crystal, symmetry, case, lab value, method, remark, result
Mo4Si3Ta, I4/mcm, -, -, DFT (r2SCAN), -, ρ_calc 9.26 g/cm³; energy relative to the most stable decomposition products 56 meV per atom; E_coh 5.95 eV per atom; Fermi-level density of states 0.59 per eV per atom
MoS4Ta, Pm, -, -, r2SCAN+D4, -, shear modulus 36 GPa; E 87 GPa
B4La2O9, P-1, -, -, "derived from HSE06, and from the study of self-trapping (r2SCAN, with the carrier's self-interaction removed), with any spin-orbit correction", -, "theoretical bandgap with any SOC correction, minus the depth of the hole polaron level 4.72 eV"
Ge3PbTe4, Pm-3m, -, -, r2SCAN+rVV10, -, net spin moment 0.00 μB per atom
B3NiSc, Cmcm, -, -, DFT (r2SCAN), -, ρ_calc 4.94 g/cm³; energy relative to the most stable decomposition products 65 meV per atom; E_coh 6.03 eV per atom; Fermi-level density of states 0.19 per eV per atom
Ag2CuPTe4, I-4, (312) surface plane, -, r2SCAN+rVV10, -, E_surf 0.43 J m-2
marcasite-type RuTe2, Pnnm, -, -, DFT (r2SCAN), -, bulk modulus B 115 GPa
BiS6Sc3, C2/c, -, -, "r2SCAN+rVV10, without spin-orbit coupling, averaged at 300 K, over all directions", -, direction-averaged hole mass 0.84 m_0
TmNi2P2, I4/mmm, -, -, DFT (r2SCAN), -, ρ_calc 8.54 g/cm³; Fermi-level density of states 0.28 per eV per atom
CdSe3Zn2, Cc, Sn_Se, -, "r2SCAN+rVV10, against HSE06's band edges", -, "defect donor level below the conduction band edge 1.06 eV; acceptor level above the VBM 1.37 eV; deepest defect energy level (above the VBM or below the CBM, whichever is closer) 1.01 eV; peak emission energy E_em of the defect 0.57 eV; defect capture barrier E_b (classical) 0.17 eV"
Al2Mg2O5, Ima2, (010) surface plane, -, DFT (r2SCAN), -, E_vac − E_VBM 6.45 eV
CHf3Pd, Cmcm, (010) surface plane, -, DFT (r2SCAN), -, E_surf 2.03 J m-2
K3(SH)S, P21/c, -, -, r2SCAN+rVV10, -, mean atomic volume 26.7 Å³ per atom
MgO5Zr2, Cmcm, -, -, G0W0 with the Bethe-Salpeter equation (from r2SCAN), -, lowest zero-momentum exciton energy E_X (G0W0/BSE) 6.02 eV; theoretical exciton binding energy E_b accounted for in the optical band gap 0.99 eV
Hf2AlN MAX phase, P63/mmc, dilute Si solute, -, DFT (r2SCAN), -, E_sol(Si_N) 1.51 eV; heat of solution of silicon on the nitrogen sublattice at the solubility limit 3.03 eV; Si_N defect relaxation volume ΔV_rel 15.8 Å3
AgHgS, C2/m, -, -, hybrid DFT (HSE06), -, mean atomic volume 26.0 Å³ per atom
BiKO2, C2/c, -, -, G₀W₀@r2SCAN (with r2SCAN's spin-orbit coupling added), -, theoretical minimum direct band gap (G0W0+SOC) 3.38 eV; theoretical difference between the direct and fundamental band gaps (G0W0+SOC) 0.00 eV
Pd15ReSe32, P-1, -, -, DFT (r2SCAN), -, bulk modulus B 55 GPa
N3SiTi4, P63/mmc, -, -, DFT (r2SCAN), -, theoretical E_gap 0.00 eV
RbCu2(SO4)2(OH)·H2O, Cm, -, -, DFT (r2SCAN), -, net spin moment 0.00 μB per atom
Hg2Ir2O7, Fd-3m, -, -, r2SCAN+rVV10, -, theoretical E_gap 0.00 eV
P4Se4, P21/c, (12-1) surface plane, -, r2SCAN+rVV10, -, E_surf 0.19 J m-2
CdMoO6Te, P-421m, -, -, DD-RSH-CAM with spin-orbit coupling, -, "theoretical DD-RSH-CAM direct–fundamental gap difference E_g,dir − E_g 0.12 eV"
CdDyRbSe3, Cmcm, start: r²SCAN, -, G₀W₀@r2SCAN, 4f levels left out, "minimum direct G0W0 band gap (r2SCAN starting point) 3.58 eV; energy difference between the lowest direct and fundamental quasiparticle gaps (G₀W₀, r²SCAN starting point) 0.00 eV"
Nb2Te, P4/nmm, (001) surface plane, -, r2SCAN+rVV10, -, E_surf 0.26 J m-2
SrIrGa3, Cmcm, (110) surface, -, "PET-MAD, on structures that it relaxed and DFT didn't", "on (110), next to Ga and Ir", machine-learned force field (MLFF) energy of side-by-side H2 dissociation products at MLFF-optimized geometries -0.19 eV
N2SiSr, P21/c, -, -, "the study of doping limits (r2SCAN, against HSE06's band edges)", -, n-type pinning energy below the CBM 0.44 eV; p-type Fermi-level pinning energy above the valence-band maximum 0.12 eV
AgHf15Si16, Cm, -, -, DFT (r2SCAN), -, shear modulus 87 GPa; E 219 GPa
Sr2LuIrO6, P21/c, -, -, DFT (r2SCAN), -, bulk modulus B 158 GPa
B2GaO6Sc, R-3, -, -, DFT (r2SCAN), -, ρ_calc 4.16 g/cm³; energy relative to the most stable decomposition products 0 meV per atom; E_coh 6.44 eV per atom
Au4KSn2, I-4c2, -, volume 22.86 Å³/atom (diffraction), DFT (r2SCAN), -, mean atomic volume 23.6 Å³ per atom
Br6GdLi3, C2, -, -, hybrid DFT (HSE06), -, theoretical smallest direct gap 5.18 eV